DFT results

| Crystal | Symmetry | System | experimental value | Functional | Remark | Enthalpy of formation [eV atom⁻¹] |
|---|---|---|---|---|---|---|
| tetragonal Al2PtCo | P4/mmm | - | - | MACE-MPA-0 (machine-learned potential) | - | -0.76 |
| monoclinic AlGaInN3 | Cm | - | - | PET-OMAD-S+D3(BJ) (machine-learned potential) | - | -0.74 |
| triclinic TaSbO5 | P1 | P1 configuration, 33% heteroatomic pairs | - | WC | doubtful: it includes the strain energy of another functional's geometry | -1.96 |
| In2NP | P3m1 | - | - | PET-OMat-S (machine-learned potential) | - | 0.07 |
| tetragonal Zn6MnV | P4/mmm | - | - | AM05 | doubtful: it includes the strain energy of another functional's geometry | -0.04 |
| rhombohedral BiFeO3 | R3c | - | - | DFT (PBEsol) | - | -1.31 |
| trigonal MoNbN2 | P-3m1 | - | - | PET-OMAD-S (machine-learned potential) | - | -0.89 |
| tetragonal TiPdGe | P4/nmm | - | - | DFT (PBEsol) | doubtful: it includes the strain energy of another functional's geometry | -0.47 |
| tetragonal Ga5In2N7 | I-4m2 | - | - | DFT-LDA | doubtful: it includes the strain energy of another functional's geometry | -0.73 |
| Y2TlGaO6 | R3 | - | - | r2SCAN meta-GGA | - | -2.61 |
| Cd3Zn3SSe5 | P3m1 | - | - | optB88-vdW | - | -0.68 |
| cubic Hg3ScC | Pm-3m | - | - | PET-OMat-S (machine-learned potential) | - | 0.91 |
| monoclinic InYN2 | Cm | - | - | DFT (PBE) | doubtful: it includes the strain energy of another functional's geometry | -0.70 |
| tetragonal Ge5Sn | I-4m2 | - | - | DFT-LDA | doubtful: it includes the strain energy of another functional's geometry | 0.03 |
| rhombohedral Cr4Co3CuO12 | R3 | - | - | PBE+U | - | -1.66 |
| Ga2ScB3N6 | P3m1 | - | - | WC | doubtful: it includes the strain energy of another functional's geometry | -0.57 |
| tetragonal Zr2LaKO6 | P4/mmm | - | - | DFT-LDA | doubtful: it includes the strain energy of another functional's geometry | -3.53 |
| trigonal Sn2NbS5Se | P3m1 | - | - | PBE+D3(BJ) | - | -0.66 |
| orthorhombic VInCs4P4 | I222 | - | - | DFT (PBEsol) | doubtful: it includes the strain energy of another functional's geometry | -0.42 |
| Cu2GeP2Cl2 | Fmm2 | - | - | PET-OMat-S (machine-learned potential) | - | -0.20 |
| Zr3Sn3N8 | P-6 | - | - | PET-OMAD-S (machine-learned potential) | - | -0.63 |
| rutile germania | P42/mnm | - | formation enthalpy = -580.1 kJ/mol (298.15 K) | DFT-LDA | - | -1.99 |
| monoclinic YScN2 | C2/m | - | - | DFT (PBEsol) | - | -1.92 |
| trigonal CrCaLiF6 | P-31c | ferromagnetic | - | DFT (PBE) | doubtful: it includes the strain energy of another functional's geometry | -3.16 |
| tetragonal Al3CuLa | I4mm | - | - | DFT (PBEsol) | - | -0.45 |
| Al6As5Sb | Cm | - | - | WC | - | -0.40 |
| monoclinic ZrHf5N6 | C2/m | - | - | LAK | doubtful: it includes the strain energy of another functional's geometry | -1.81 |
| orthorhombic ordered Sn0.7Si0.3 | Imm2 | - | - | PET-OMAD-S (machine-learned potential) | - | 0.16 |
| Mg3Co11As6P | Pm | - | - | DFT (PBE) | - | -0.33 |
| rhombohedral InBP2 | R3m | - | - | DFT (PBEsol) | - | 0.14 |
| rhombohedral Co3Cu | R-3m | - | - | DFT (PBE) | - | 0.07 |
| rhombohedral bismuth oxyselenide (Bi2O2Se) | R3m | - | Bi2O2Se (I4/mmm): formation enthalpy = -0.907 eV per atom (give or take 0.035, at 298 K, from decomposition pressures) | PW91 | doubtful: it includes the strain energy of another functional's geometry | -0.73 |